When Fe<sub>9</sub>Co<sub>7</sub> (space group Pm-3m, #221) (-2.4% uniaxial deformation along [110]) is calculated with DFT (PBE), the density of electronic states g(E) within roughly 0.4 eV on either side of the Fermi level is 0.640 states/eV per atom, the electron spin polarization in an energy window around E<sub>F</sub> is -45.06 %, the largest local magnetic moment (spin contribution) is 2.753 μB and the uniaxial stress σ (positive in tension) is -6.434 GPa.
When Pb<sub>3</sub>PSb (space group P2, #3) (atomic ordering with P2 symmetry) is calculated with DFT (PBE), the density of electronic states g(E) within roughly 0.4 eV on either side of the Fermi level is 0.368 states/eV per atom.
We ran DFT (PBEsol) on Co2Ni3Si10 (space group I4/mmm) (-0.75% biaxial strain in the (001) plane) and found that its density of electronic states g(E) within roughly 0.4 eV on either side of the Fermi level is 0.177 states/eV per atom, its elastic strain energy is 1.029 meV/atom and its mean biaxial stress (tension positive) is -1.734 GPa.
When LaMn<sub>2</sub>Ge<sub>2</sub> (space group I4/mmm, #139) (antiferromagnetic order between adjacent (100) planes) is calculated with DFT (PBEsol), the density of electronic states g(E) within roughly 0.4 eV on either side of the Fermi level is 0.727 states/eV per atom, the largest local magnetic moment (spin contribution) is 2.725 μB and the energy difference ΔE with respect to the ferromagnetically initialised state is -3.99 meV per Mn atom. As measured, LaMn2Ge2 (I4/mmm) has an ordered moment of 3.13 μB (for Mn, roughly, the total of in-plane spiral and ferromagnetic components, at 28 K, by neutron diffraction, on a powder).
We ran revPBE on WV<sub>3</sub>Se<sub>2</sub>Te<sub>6</sub> (space group P3m1, #156) and found that its density of electronic states g(E) within roughly 0.4 eV on either side of the Fermi level is 0.437 states/eV per atom, its electron spin polarization in an energy window around E<sub>F</sub> is -3.78 % and its largest local magnetic moment (spin contribution) is 1.227 μB.
We ran r2SCAN meta-GGA on C14 YOs<sub>2</sub> (space group P6<sub>3</sub>/mmc, #194) (ε<sub>biax</sub> = -4.5% in the (0001) plane) and found that its density of electronic states g(E) within roughly 0.4 eV on either side of the Fermi level is 0.655 states/eV per atom, its elastic strain energy is 99.44 meV/atom and its mean biaxial stress (tension positive) is -22.18 GPa.
We ran rev-vdW-DF2 on Ta<sub>4</sub>AlC<sub>3</sub> MAX phase and found that its density of electronic states g(E) within roughly 0.4 eV on either side of the Fermi level is 0.296 states/eV per atom.
When CsRbAg2F6 (space group P4/mmm) (P4/mmm order with 67% unlike pairs) is calculated with DFT-LDA, the density of electronic states g(E) within roughly 0.4 eV on either side of the Fermi level is 0.255 states/eV per atom.
We ran DFT-LDA on Ti<sub>2</sub>Ta<sub>2</sub>NbVC<sub>6</sub> (space group Amm2, #38) (uniaxial strain ∥ [001]: -4.5%, transverse dimensions constant) and found that its density of electronic states g(E) within roughly 0.4 eV on either side of the Fermi level is 0.381 states/eV per atom.
We ran r2SCAN meta-GGA on Fe (space group I4/mmm, #139) (ε<sub>biax</sub> = -0.5% in the (001) plane) and found that its density of electronic states g(E) within roughly 0.4 eV on either side of the Fermi level is 1.085 states/eV per atom, its largest local magnetic moment (spin contribution) is 2.469 μB, its elastic strain energy is 0.376 meV/atom and its mean biaxial stress (tension positive) is -1.399 GPa. When unstrained Fe (fcc, Fm-3m) is measured, the ordered moment is 0.7 μB (for Fe, metastable fcc phase).
We ran GFN1-xTB (tight binding) on TaTi<sub>3</sub>Se<sub>8</sub> (space group P-3m1, #164) (ε<sub>biax</sub> = +1.2% in the (0001) plane) (remark: doubtful: it relaxed to a cell whose proportions differ from the given one's by over 8%) and found that its density of electronic states g(E) within roughly 0.4 eV on either side of the Fermi level is 0.905 states/eV per atom, its elastic strain energy is 2.368 meV/atom and its mean biaxial stress (tension positive) is 1.238 GPa.
When As<sub>4</sub>SeO (space group Pc, #7) (at a pressure of 3 GPa) is calculated with DFT-LDA, the density of electronic states g(E) within roughly 0.4 eV on either side of the Fermi level is 0.304 states/eV per atom.
When Hf<sub>3</sub>Si<sub>3</sub>C<sub>4</sub>Ge<sub>2</sub> (space group P3m1, #156) is calculated with r2SCAN meta-GGA, the density of electronic states g(E) within roughly 0.4 eV on either side of the Fermi level is 0.261 states/eV per atom.
When Sn4S5SeTe2 (space group Cm) (+1.5% biaxial strain in the (010) plane) is calculated with DFT (PBEsol) (remark: doubtful: the average over energy may be far from the value at the Fermi level itself, and can even change the other way), the density of electronic states g(E) within roughly 0.4 eV on either side of the Fermi level is 0.179 states/eV per atom.
We ran GFN1-xTB (tight binding) on Mo<sub>2</sub>Si<sub>5</sub>C<sub>7</sub> (space group R3m, #160) (at a pressure of 8 GPa) and found that its density of electronic states g(E) within roughly 0.4 eV on either side of the Fermi level is 0.382 states/eV per atom.
When TiMoN2 (space group Cc) (+1.5% biaxial strain in the (100) plane) is calculated with r2SCAN meta-GGA, the density of electronic states g(E) within roughly 0.4 eV on either side of the Fermi level is 0.367 states/eV per atom, the elastic strain energy is 8.219 meV/atom and the mean biaxial stress (tension positive) is 9.351 GPa.
We ran DFT (PBE) on thiospinel FeNi<sub>2</sub>S<sub>4</sub> (-1.5% biaxial strain parallel to (110), zero out-of-plane strain) and found that its density of electronic states g(E) within roughly 0.4 eV on either side of the Fermi level is 0.514 states/eV per atom.
When Y<sub>2</sub>Sc<sub>3</sub>InSb<sub>6</sub> (space group Cm, #8) is calculated with DFT-LDA, the density of electronic states g(E) within roughly 0.4 eV on either side of the Fermi level is 0.390 states/eV per atom.
When Ta2N2PI (space group Pc) is calculated with DFT (PBEsol), the density of electronic states g(E) within roughly 0.4 eV on either side of the Fermi level is 0.391 states/eV per atom.
When Ti<sub>2</sub>NbMoAl<sub>12</sub> (space group Pmmm, #47) (ε<sub>biax</sub> = -1.5% in the (100) plane) is calculated with PW91, the density of electronic states g(E) within roughly 0.4 eV on either side of the Fermi level is 0.309 states/eV per atom.
When Pd<sub>4</sub>SiGe<sub>3</sub> (space group P2<sub>1</sub>/m, #11) (at a pressure of 12 GPa) is calculated with r²SCAN+SOC, the density of electronic states g(E) within roughly 0.4 eV on either side of the Fermi level is 0.249 states/eV per atom.
We ran DFT (PBE) on WTi<sub>2</sub>SnS<sub>8</sub> (space group C2/m, #12) (+1% uniaxial deformation along [001]) and found that its density of electronic states g(E) within roughly 0.4 eV on either side of the Fermi level is 0.386 states/eV per atom, its elastic strain energy is 0.323 meV/atom and its uniaxial stress σ (positive in tension) is 0.642 GPa.
We ran DFT-LDA on Bi2Te (space group P-3m1) (+1.5% biaxial strain in the (0001) plane, other dimensions held) (remark: doubtful) and found that its density of electronic states g(E) within roughly 0.4 eV on either side of the Fermi level is 0.534 states/eV per atom.
We ran rev-vdW-DF2 on Ti<sub>12</sub>In<sub>2</sub>TlSn (space group P-6m2, #187) (remark: doubtful: the average over energy may be far from the value at the Fermi level itself, and can even change the other way) and found that its density of electronic states g(E) within roughly 0.4 eV on either side of the Fermi level is 1.211 states/eV per atom.
We ran r2SCAN meta-GGA on RuRhAl<sub>2</sub> (space group P2/m, #10) and found that its density of electronic states g(E) within roughly 0.4 eV on either side of the Fermi level is 0.324 states/eV per atom.
When NaSbSTe (space group Pmm2) is calculated with rVV10, the density of electronic states g(E) within roughly 0.4 eV on either side of the Fermi level is 0.237 states/eV per atom.
We ran PW91 on Al<sub>2</sub>NAs (space group Pm, #6) (at the lattice parameters of Ga<sub>2</sub>NAs) and found that its density of electronic states g(E) within roughly 0.4 eV on either side of the Fermi level is 0.052 states/eV per atom.
We ran DFT (PBEsol) on MnFe<sub>2</sub>Pt<sub>9</sub> (space group P4/mmm, #123) and found that its density of electronic states g(E) within roughly 0.4 eV on either side of the Fermi level is 0.919 states/eV per atom, its electron spin polarization in an energy window around E<sub>F</sub> is -18.20 % and its largest local magnetic moment (spin contribution) is 3.674 μB.
When TaSTe (space group F-43m, #216) is calculated with r2SCAN meta-GGA (remark: doubtful), the density of electronic states g(E) within roughly 0.4 eV on either side of the Fermi level is 0.630 states/eV per atom.
We ran DFT (PBE) on HfMnZn (space group Ama2) and found that its density of electronic states g(E) within roughly 0.4 eV on either side of the Fermi level is 0.982 states/eV per atom, its electron spin polarization in an energy window around E<sub>F</sub> is -3.64 % and its largest local magnetic moment (spin contribution) is 0.834 μB.
When SnZrNb<sub>2</sub>S<sub>8</sub> (space group P3m1, #156) is calculated with GFN1-xTB (tight binding) (remark: doubtful: it relaxed to a cell whose proportions differ from the given one's by over 8%), the density of electronic states g(E) within roughly 0.4 eV on either side of the Fermi level is 0.718 states/eV per atom.
When MnFePtCo<sub>9</sub> (space group P3m1, #156) is calculated with LDA (VWN), the density of electronic states g(E) within roughly 0.4 eV on either side of the Fermi level is 1.431 states/eV per atom, the electron spin polarization in an energy window around E<sub>F</sub> is -32.69 % and the largest local magnetic moment (spin contribution) is 2.639 μB.